Simulation summary

Crystal & Symmetry & System & Functional & Remark & Result & measured \\
\hline
2H-WSSe & - & - & GGA-PBE & - & calculated band gap 0.81 eV & WSSe (P3m1): optical gap 1.89 eV (film, 1 layer, 4 K, reflectance contrast and photoluminescence) \\
N5 Sc3 Y2 & I4/mmm & - & MACE-MPA-0 (machine-learned potential) & - & volume 13.0 Å³ per atom & - \\
Ag1 Cl2 Li1 & R-3m & uniaxial strain ε = +1% along [0001] & GW (G0W0@PBE) & - & calculated smallest direct gap 4.876 eV & - \\
Ag2 Al1 In1 O4 & P1 & - & PBEsol+D3(BJ) & doubtful: it includes the strain energy of another functional's geometry & formation energy -1.48 eV per atom & - \\